With PBEsol, we obtain for ZrHfN2 (P4/mmm, no. 123) a volume of 11.6 Å³/atom.

Calculations on TiWO5 (Pm, no. 6) (under 5 GPa) with MACE-MPA-0 (machine-learned potential) yield a volume of 12.1 Å³/atom.

With LDA, we obtain for cubic LaAlO3 (Pm-3m) (+1.6% biaxial strain in the (001) plane, other dimensions held) a calculated band gap of 3.27 eV. In the lab, unstrained LaAlO3 (perovskite, R-3c) shows a band gap of 5.6 eV.

Calculations on AuSn8Sb (C222) with SCAN yield a density of states within about 0.2 eV of the Fermi level of 0.463 states/eV per atom.

With PBEsol, we obtain for Pd3P (Pnma) a volume of 14.3 Å³/atom. Measurements on Pd3P (Pnma) find a volume of 14.35 Å³/atom (diffraction).

With PET-OMat-S (machine-learned potential), we obtain for In2Ga3P5 (R3m) (-1.5% biaxial strain in the (0001) plane) an energy relative to the unstrained cell of 4.824 meV/atom and a mean in-plane stress, positive in tension of -2.302 GPa.

With HSEsol, we obtain for BaSrHf2O6 (R3m) a calculated smallest direct gap of 5.138 eV.

Calculations on SrPbAsI (Pmm2, no. 25) (under 2 GPa) with HSE06 yield a calculated smallest direct gap of 1.659 eV.

With WC, we obtain for cotunnite-type CaH2 (Pnma, no. 62) a calculated smallest direct gap of 3.614 eV.

With PBEsol, we obtain for Mn3ZnC (Pm-3m) (spins ferromagnetic) a volume of 11.0 Å³/atom.

Calculations on Au5Ga (R32) (+2% biaxial strain in the (11-20) plane) with PBEsol yield a lattice constant a of 5.031 Å, a lattice constant c of 14.30 Å, a density of 17.21 g/cm³, a mean distance to the nearest neighbour of 2.811 Å, a shortest distance from Ga to its first shell of neighbours of 2.794 Å and a longest distance from Ga to its first shell of neighbours of 2.981 Å.

With SevenNet-l3i5 (machine-learned potential), we obtain for Ge3C (P2/m, no. 10) (+2.4% isotropic strain within the (001) plane) a volume of 18.3 Å³/atom.

Calculations on PbCd2SeTe2 (Imm2) (at 6 GPa) with PBEsol yield a volume of 31.6 Å³/atom.

Calculations on InGa3N4 (P-43m) with PBE (remark: without LO-TO splitting) yield a highest zone-center phonon of 631 cm-1.

Calculations on HfNb2VC4 (R3m) with PBEsol yield a density of states within about 0.2 eV of the Fermi level of 0.404 states/eV per atom.

With PBEsol, we obtain for Sn3GeTe4 (R3m, no. 160) (+2.4% equibiaxial strain in (10-10), other strain components zero) (remark: doubtful: the gap is so narrow that the bands may be crossed or inverted) a calculated smallest direct gap of 0.077 eV.

With r2SCAN, we obtain for SrLaAuSi3 (Amm2, no. 38) a density of 6.092 g/cm³, a mean distance to the nearest neighbour of 2.677 Å, a lattice constant a of 4.264 Å, a lattice constant b of 9.021 Å, a lattice constant c of 14.39 Å and a mean distance from the Sr site to its 12 nearest neighbours of 3.325 Å.

With MS2, we obtain for InGa3As2Sb2 (Pm, no. 6) a calculated band gap of 0.00 eV.

Calculations on Co2Ag2In3Al3 (Pm, no. 6) with PBEsol yield a formation energy of -0.15 eV/atom.

Calculations on WC-type VN (P-6m2) with WC yield a density of states at the Fermi level of 0.140 states/eV per atom.

Calculations on CsCaH3 (Pm-3m, no. 221) with PBEsol yield a lowest optical phonon at the zone centre (negative if imaginary) of 114.1 cm⁻¹, a mean electronic relative permittivity of 3.666, a long-wavelength refractive index (mean over directions) of 1.915 and a birefringence (extraordinary less ordinary index) of 0.000.

Calculations on La2YTaO7 (Cmmm, no. 65) with PBE yield a density of 6.653 g/cm³, a mean distance to the nearest neighbour of 2.163 Å, a lattice constant a of 7.576 Å, a lattice constant b of 11.07 Å, a lattice constant c of 3.928 Å and a mean distance from the Y site to its 8 nearest neighbours of 2.532 Å.

With PBEsol, we obtain for ScIn2AlO6 (P-6m2) a calculated band gap of 1.98 eV.

With PET-OMat-S (machine-learned potential), we obtain for Mn3CoSi4 (R3, no. 146) (under uniaxial strain of -3% in the [0001] direction, other dimensions fixed) an energy relative to the unstrained cell of 12.38 meV/atom and a uniaxial stress, positive in tension of -12.24 GPa.

With MACE-MPA-0 (machine-learned potential), we obtain for TaMo2CrN4 (P3m1, no. 156) (remark: without LO-TO splitting) a highest zone-center phonon of 576 cm-1.

Calculations on WMo2 (Fmmm, no. 69) (under uniaxial strain of +4.5% in the [001] direction, other dimensions fixed) with PBEsol yield a calculated band gap of 0.00 eV.

Calculations on Sr2ZrTiO6 (P4/mmm, no. 123) with PBE yield a density of 5.063 g/cm³, a mean distance to the nearest neighbour of 2.157 Å, a lattice constant a of 4.079 Å, a lattice constant c of 8.089 Å and a mean distance from the Zr site to its 6 nearest neighbours of 2.065 Å.

Calculations on As3Sb (Pm, no. 6) with PBEsol (remark: without LO-TO splitting) yield a highest zone-center phonon of 211 cm-1.

Calculations on Ge (Ia-3, no. 206) (under 3 GPa) with PBEsol yield a volume of 20.1 Å³/atom. Experimentally, Ge (Fd-3m) at ambient pressure has a volume of 22.64 Å³/atom (298 K, diffraction).

With MACE-MPA-0 (machine-learned potential), we obtain for Sc2GaAlO6 (R3) a bulk modulus of 175 GPa.

Calculations on a sheet of WTe2 (+1% biaxial strain in its plane) with optB86b-vdW yield an electron affinity of 3.87 eV.

With PBEsol, we obtain for CsAuTe (Pmma, no. 51) (-1.2% isotropic strain within the (001) plane) a lowest optical phonon at the zone centre (negative if imaginary) of 37.21 cm⁻¹.